Calculated properties

Compound & Space group & Case & Method & Result & experiment \\
\hline
SnSi3 & P-4m2 & +1.5% uniaxial strain along [100] & GW (G₀W₀@r2SCAN) & calculated electronic band gap 0.78 eV & - \\
AlNaS₂ & No. 122 & fixed AgAlS₂ cell & r2SCAN+D3(BJ) & calculated Eg^dir 4.537 eV & - \\
GaRhRuHf & No. 216 & (001) plane strained biaxially by +4.5%, remaining dimensions unchanged & SCAN & calculated electronic band gap 0.00 eV & - \\
spinel zinc gallate & No. 227 & under uniaxial strain of -1.5% in the [111] direction & r2SCAN & elastic strain energy 2.158 meV/atom; uniaxial tensile stress (negative in compression) -4.439 GPa & - \\
Mg₂PdY₃ & No. 123 & - & r2SCAN & formation energy -0.38 eV per atom & - \\
Ag2Al2S3Te & C2 & - & PBEsol & formation energy -0.62 eV per atom & - \\
AgAcOSe & No. 129 & - & LDA & minimum optical phonon frequency ω_min at the Γ point (imaginary modes negative) 50.07 1/cm & - \\
3R-tungsten disulfide & - & at p = 2 GPa & PET-OMat-S+D3(BJ) (machine-learned potential) & mean atomic volume 17.0 Å3/atom & WS2 (R3m) at ambient pressure: volume = 17.74 Å³/atom (diffraction) \\
Na4GaI5 & C2/m & - & r2SCAN & static dielectric constant ε0 11.6 & - \\
ZnHgCd₂Se₄ & No. 38 & - & TASK & hole effective mass mh* harmonically averaged over directions 0.292 m0 & - \\
Mg₂Sr₃BaSb₄ & No. 8 & - & r2SCAN & mean atomic volume 35.6 Å3/atom & - \\
SnPd₃ & No. 59 & - & PBEsol & mean atomic volume 15.7 Å3/atom & SnPd3 (Pm-3m): volume = 15.61 Å³/atom (diffraction) \\